Calculated properties

As$_{5}$Fe$_{12}$ (space group No. 155); the RPA on formation and cohesion (on r2SCAN's orbitals); RPA cohesive energy 3.90 eV atom⁻¹
CoRuGa (space group P63/mmc), (11-20) surface; r2SCAN; surface energy σ 1.7 J m-2
K$_{2}$NiO$_{2}$ (space group No. 139); r2SCAN+U; cell volume per atom 20 Å³/atom [measured: volume = 20.06 Å³/atom (diffraction)]
Gd2Co2Cu (space group Immm); r2SCAN; E$_{form}$ -0.1 eV atom⁻¹
MnS$_{2}$Zn (space group No. 156); r2SCAN; total magnetic moment per atom 0.0 μB per atom
GaN$_{2}$Ti$_{3}$ (space group No. 194); r2SCAN+DMFT at 600 K; share of the density of states projected onto magnetic ions at the poorer gap edge in dynamical mean-field theory (0 if there is no gap or a wide band sets it) 0.00 %
Cr$_{2}$O$_{11}$Ta$_{2}$ (space group No. 166); HSE06; calculated energy band gap 3.3 eV
ZrCoGe (space group Pnma); r2SCAN+rVV10; total magnetic moment per atom 0.0 μB per atom
K$_{4}$O$_{5}$Rb$_{2}$Zn$_{2}$ (space group No. 136); r2SCAN+rVV10; E$_{form}$ -1.4 eV atom⁻¹
La$_{2}$SrTe$_{4}$ (space group No. 122); G0W0@r2SCAN (with r2SCAN's spin-orbit coupling added); calculated smallest direct gap from G0W0 with spin-orbit coupling 2.05 eV; calculated minimum direct gap minus fundamental gap from G0W0 with spin-orbit coupling 0.00 eV
NbO$_{4}$Tl (space group No. 13); r2SCAN; rigidity modulus 49 GPa; Young's modulus 132 GPa
Gd (space group Fm-3m); r2SCAN; density ρ 7.98 g/cm^3; crystal binding energy relative to isolated atoms 3.78 eV atom⁻¹ [measured: Gd (P63/mmc): cohesive energy = 4.12 eV per atom (heat of atomization); Gd (hexagonal, P63/mmc): density = 7.9 g/cm³ (single crystal, 298 K)]
2H-CuAlO2 (space group P63/mmc); r2SCAN; E$_{form}$ -2.3 eV atom⁻¹
B$_{4}$Mo$_{3}$Ti (space group No. 38); r2SCAN; calculated energy band gap 0.0 eV
Ga$_{5}$Mn$_{2}$Ti (space group No. 139); r2SCAN; total magnetic moment per atom 0.7 μB per atom
BaTa2V2O11 (space group R-3m); r2SCAN+U; rigidity modulus 44 GPa; Young's modulus 114 GPa